Formula; Space group; System; Theory; Remark; Calculated band gap [eV]; lab value
trigonal Rb₂PtF₆; P3̄m1; under +0.75% shear between [112̄0] and [11̄00]; PBE0@PBE; -; 5.50; -
rock-salt ZnO; Fm3̄m; under +4.5% shear between [110] and [001]; GW (G0W0@PBE); -; 1.78; unstrained ZnO (P63mc): band gap 3.4 eV (298 K)
orthorhombic MnFePtNi; Cmmm; external pressure of 1.5 GPa; r2SCAN meta-GGA; -; 0.00; -
Co3O4; Fd-3m; -; DFT (PBE); not the ground state; 0.20; -
NaZnHCl2; Pmmm; -; PBEsol+D3(BJ)+U; -; 2.67; -
quartz-type BPO₄; P3₁21; (0001) in-plane biaxial strain of +3%, no out-of-plane cell relaxation; HSE06@PBE; -; 8.93; -
hexagonal Zn₂PI; P6̄m2; -; r2SCAN+SOC; -; 0.00; -
hexagonal Cd₃SeTe₂; P6₃mc; -; WC; -; 0.16; -
rock-salt ScN; Fm-3m; +3.6% biaxial strain in the (001) plane; DFT (PBE); -; 0.00; unstrained ScN (Fm-3m): band gap 0.9 eV
anatase-type SnO₂; -; -; HSE06@PBE; -; 3.27; SnO2 (rutile, P42/mnm): band gap 3.8 eV (powder, UV-vis-NIR diffuse reflectance)
orthorhombic Ba₂LaCu₃O₇; -; -2% isotropic strain within the (001) plane; WC; -; 0.00; -
tetragonal CdHgSe₂; P4̄m2; -; B3LYP; -; 0.79; -
rhombohedral InAlSe₃; R3̄c; external pressure of 2 GPa; mBJ; -; 0.62; -
rhombohedral Ga₄InN₅; R3̄m; -; DFT (PBE); -; 0.49; Ga4InN5 (alloy, P63mc): band gap 2.66 eV (film, 45 nm, band-edge photoluminescence peak)
tetragonal CsLiPb₂Cl₆; P4/mmm; external pressure of 6 GPa; DFT (PBEsol); -; 1.68; -
cubic Pt₂Hg₂O₇; Fd3̄m; in the Ru₂Hg₂O₇ lattice; DFT (PBEsol); -; 0.00; -